DFT results

As measured, unstrained As2SSe2 (amorphous) has an optical gap of 1.94 eV. Within B1WC, As2SSe2 [R-3m] (+3% biaxial strain in the (0001) plane, other dimensions held) is found to have a calculated band gap of 0.86 eV.
Mg2CdZnTe4 [Cm] (+0.75% uniaxial strain along [010]) was studied in HSE06 hybrid DFT, where its calculated band gap equals 2.31 eV.
In experiments on unstrained PtS (P42/mmc), the optical gap is 0.8 eV (300 K, direct). tetragonal platinous sulfide (-2.4% biaxial strain in the (110) plane) was studied in DFT-LDA, where its calculated band gap equals 0.52 eV.
Within TM, MoPt2 [Immm] is found to have a calculated band gap of 0.00 eV.
Within GW (G0W0 from PBEsol), Sb2SiO5 [Cmc21] is found to have a calculated band gap of 3.91 eV.
cristobalite-like boron orthophosphate (at 4 GPa) was studied in HSE06 hybrid DFT, where its calculated band gap equals 9.73 eV.
Within DSH, SnCd4S2Te3 [R3m] is found to have a calculated band gap of 1.24 eV.
Within LDA+SOC, ordered W0.5Mo2.5Al [P-4m2] is found to have a calculated band gap of 0.00 eV.
AgGaSnO4 [I-4] (on the lattice of AgScSnO4) was studied in DD-RSH-CAM+SOC, where its calculated band gap equals 3.97 eV.
SrPt2Zn3 [P6/mmm] was studied in r²SCAN+SOC, where its calculated band gap equals 0.00 eV.
Within DFT-LDA, W3Mo3Ru2 [P-4m2] is found to have a calculated band gap of 0.00 eV.
ordered In0.5Al0.5Zn [P4/mmm] was studied in GGA-PBEsol, where its calculated band gap equals 0.00 eV.
LiAgHgSiSe3Te [P1] was studied in evGW0@PBEsol, where its calculated band gap equals 1.30 eV.
Measurements on AgGaTe2 (I-42d) find a band gap of 1.32 eV (chalcopyrite, 298 K, direct). silver gallium ditelluride [I-42d] was studied in HSE06 hybrid DFT, where its calculated band gap equals 1.18 eV.
NaAg3SiSe4 [P-43m] was studied in evGW0@r²SCAN, where its calculated band gap equals 1.87 eV.
NbTiCN [P-6m2] (on the lattice of NbMoCN) was studied in optB88-vdW, where its calculated band gap equals 0.00 eV.
YZrP2 [R-3m] was studied in LDA (VWN), where its calculated band gap equals 0.00 eV.
TaTi2SiC4 [P3m1] was studied in revTPSS, where its calculated band gap equals 0.00 eV.
Measurements on HfO2 (monoclinic, P21/c) find a band gap of 5.7 eV. Within HSE06 hybrid DFT, hafnium(IV) oxide [C2/m] is found to have a calculated band gap of 6.22 eV.
FeTaTeSe2 [Pm] was studied in MS-B86bl (remark: not the ground state), where its calculated band gap equals 0.00 eV.
ZnInGaSe2STe [P1] was studied in HISS, where its calculated band gap equals 2.51 eV.
Within HISS, Pd3Zn [Pmmm] (on the lattice of Rh3Zn) is found to have a calculated band gap of 0.00 eV.
Within HSE06 hybrid DFT, In2GaP3 [I-4m2] is found to have a calculated band gap of 1.63 eV.
Experiment gives unstrained PtGe (Pnma) a band gap of 0 eV (a metal, no gap). Within HSE12s+SOC, MnP-type platinum monogermanide (+1.5% biaxial strain in the (100) plane) is found to have a calculated band gap of 0.00 eV.